First-principles data

[PBE] In3ScO6 (space group R3, no. 146), in the In3GaO6 lattice: average electron effective mass = 0.27 m₀
[PET-OMAD-S (machine-learned potential)] ZnSnN2 (space group R3m), -1% biaxial strain in the (0001) plane: energy difference ΔE with respect to the unstrained lattice = 2.665 meV atom⁻¹, average in-plane stress (σxx + σyy)/2 (tensile > 0) = -3.180 GPa
[PBE] LiO4I (space group I4_1/a, no. 88): average electron effective mass = 0.65 m₀
[LDA] ordered Ge0.9Si0.1 (space group R3m, no. 160), -1% axial strain in the [11-20] direction: lattice parameter a = 3.955 Å, c-axis length = 48.47 Å, mass per unit volume = 5.205 g cm⁻³, average nearest-neighbour interatomic distance = 2.408 Å, d_min(Si–first shell) = 2.381 Å, distance from Si to its farthest first-shell neighbor = 2.408 Å
[PET-OMAD-S (machine-learned potential)] YInSc5N7 (space group Cm, no. 8), (001) in-plane biaxial strain of +2%: energy difference ΔE with respect to the unstrained lattice = 11.22 meV atom⁻¹, average in-plane stress (σxx + σyy)/2 (tensile > 0) = 7.361 GPa
[PBE] ordered MnSe0.5Te0.5 (space group P-6m2, no. 187), (11-20) in-plane biaxial strain of -0.5%: total magnetic moment per atom = 0.00 Bohr magnetons per atom
[LDA] Mo2V2S7Se (space group Pm) (remark: doubtful: it includes the strain energy of another functional's geometry): formation energy per atom = -1.04 eV per atom
[revPBE+D3] InBNSb (space group R3m, no. 160) (remark: doubtful: it includes the strain energy of another functional's geometry): formation energy per atom = 0.12 eV per atom
[LDA] MgSiN2 (space group P3m1, no. 156), in the MgGeN2 lattice: average electron effective mass = 0.26 m₀
[PBEsol] B2NP (space group Cm, no. 8): V/N = 8.6 A^3/atom
[SCAN] Ga3AlN2As2 (space group Cmm2), +1% biaxial strain in the (001) plane: electronic density of states near the Fermi level (within about 0.2 eV) = 0.082 states/eV per atom
[PBE] Zn4InAlO7 (space group P6_3/mmc, no. 194): K0 = 145 GPa
[MACE-MPA-0+D3(BJ) (machine-learned potential)] Se (space group P3_121, no. 152), applied [0001]–[11-20] shear of +3.6% (remark: doubtful: it relaxed to a cell whose proportions differ from the given one's by over 8%; without LO-TO splitting): ω_max(Γ) = 206 cm^-1 [experiment: unstrained Se (P3221): highest zone-centre phonon = 237 cm⁻¹ (Raman-active A1 mode)]
[HSE06@PBE] GaAl2P3 (space group Cc, no. 9), (010) in-plane biaxial strain of +1.2%: computed Eg = 2.29 eV
[PET-OMat-S+D3(BJ) (machine-learned potential)] WMoSe3Te (space group P3m1, no. 156), -2.25% axial strain in the [1-100] direction: V/N = 20.7 A^3/atom
[GFN1-xTB (tight binding)] wurtzite GaAs (space group P6_3mc, no. 186), (0001) in-plane biaxial strain of -2.4% (remark: without LO-TO splitting): ω_max(Γ) = 235 cm^-1 [experiment: GaAs (P63mc): highest zone-centre phonon = 267 cm⁻¹ (nanostructure, Raman scattering at room temperature)]
[PBEsol] Fe5Pt2Ni3 (space group P2/m, no. 10), under an applied pressure of 12 GPa: V/N = 11.3 A^3/atom
[PBE] BaSrTi2O6 (space group P4mm, no. 99), (001) in-plane biaxial strain of +1.6%: V/N = 13.0 A^3/atom
[PBEsol] Y3In2N5 (space group R-3m, no. 166), in the Sc3In2N5 lattice: average nearest-neighbour interatomic distance = 2.265 Å, average of the 6 shortest interatomic distances from the Y site = 2.291 Å
[MACE-MPA-0 (machine-learned potential)] ScIn2Ga3N6 (space group P31m, no. 157): lowest Γ-point phonon frequency excluding acoustic modes (imaginary reported as negative) = 100.2 cm^-1
[LDA] Sc3InAlN5 (space group Imm2, no. 44), (001) in-plane biaxial strain of +0.75%: computed min. direct gap = 1.142 eV
[r2SCAN] ThTi2O6 (space group C2/c, no. 15), -0.5% axial strain in the [010] direction: distance from Ti to its farthest first-shell neighbor = 2.024 Å, avg. transverse strain εT = 0.175 %
[PBEsol] Cu2GaAlO4 (space group P-3m1, no. 164), +1% axial strain in the [11-20] direction: average electron effective mass = 0.54 m₀
[r2SCAN] alpha-NiS, (0001) in-plane biaxial strain of -2.4%: electronic density of states near the Fermi level (within about 0.2 eV) = 0.610 states/eV per atom, mean carrier speed at the Fermi energy = 3.429 10⁵ m/s, energy difference ΔE with respect to the unstrained lattice = 11.56 meV atom⁻¹, average in-plane stress (σxx + σyy)/2 (tensile > 0) = -5.793 GPa